Calculated properties

At the r2SCAN+rVV10 level, Cd₃Pb₅S₈ (R3̄m) shows an incompressibility of 68 GPa.

At the r2SCAN+rVV10 level, K4Ag2Se (I-42d) shows an incompressibility of 14 GPa.

According to r2SCAN+U, Ti₆FeGeO₁₆ (Pmmn) has an incompressibility of 222 GPa.

According to r²SCAN, IrCoGe₂ (P2₁/m) has an incompressibility of 161 GPa.

At the r²SCAN level, RbV7O16 (P1) shows an incompressibility of 29 GPa.

At the r²SCAN level, RhAcSi₃ (C2/m) shows an incompressibility of 113 GPa.

At the r2SCAN+rVV10 level, GaInLi₂Te₂Se₂ (C2) shows an incompressibility of 34 GPa.

At the r²SCAN level, wurtzite ZnS (P63mc) shows an incompressibility of 78 GPa. As measured, it has a bulk modulus of 76 GPa (single crystal).

According to r2SCAN+rVV10, ilmenite-type magnesium metagermanate has an incompressibility of 192 GPa. Experimentally, it has a bulk modulus of 195 GPa (ilmenite, diamond-anvil powder XRD).

At the r²SCAN level, Al₂AuLi (Fm3̄m) shows an incompressibility of 96 GPa.

According to r²SCAN, Hf₇Pt₂N₆ (R3̄m) has an incompressibility of 236 GPa.

At the r²SCAN level, Sm₆Ge₂RuS₁₄ (P2₁) shows an incompressibility of 70 GPa.

At the r2SCAN+rVV10 level, MgSrTe₂ (R3̄m) shows an incompressibility of 43 GPa.

At the r²SCAN level, Mo₇Nb₃ (C2/m) shows an incompressibility of 243 GPa.

At the r²SCAN level, Pd6SiSb (Pmc21) shows an incompressibility of 141 GPa.

At the r2SCAN+rVV10 level, GeSi₁₉C₂₀ (Pm) shows an incompressibility of 228 GPa.

At the r²SCAN level, CaZr4Al2C3 (P-3m1) shows an incompressibility of 117 GPa.

At the r²SCAN level, Mg3Ga10Sn3P16 (P-43n) shows an incompressibility of 77 GPa.

According to r2SCAN+U, CuNiVO4 (Imma) has an incompressibility of 166 GPa.

According to r2SCAN+rVV10, AlTaWO6 (Cmmm) has an incompressibility of 266 GPa.

According to r²SCAN, Cs2B12H12 (Fm-3) has an incompressibility of 11 GPa.

According to r²SCAN, Lu₂O₂Te (I4/mmm) has an incompressibility of 92 GPa.

According to r²SCAN, Na3O(OH) (Pnma) has an incompressibility of 39 GPa.

According to r²SCAN, Ru₂NbCe (P4/mmm) has an incompressibility of 162 GPa.

According to r2SCAN+U, V₂Ca₄O₉ (P1̄) has an incompressibility of 64 GPa.

At the r2SCAN+rVV10 level, BeZnTe₂ (I4̄2d) shows an incompressibility of 56 GPa.

At the r2SCAN+rVV10 level, InCs₇As₈S₁₆ (P1) shows an incompressibility of 17 GPa.

At the r²SCAN level, titanium arsenide (P6₃/mmc) shows an incompressibility of 120 GPa.

According to r²SCAN, GaBe₂Ge₂N₅ (P2₁) has an incompressibility of 206 GPa.

According to r2SCAN+rVV10, SnBeF₄ (Pnma) has an incompressibility of 22 GPa.

At the PBEsol level, BiHf₃Mg₈N₂ (P3̄m1) shows an incompressibility of 59 GPa.

According to r²SCAN, SnPt₂Y (P6₃/mmc) has an incompressibility of 141 GPa.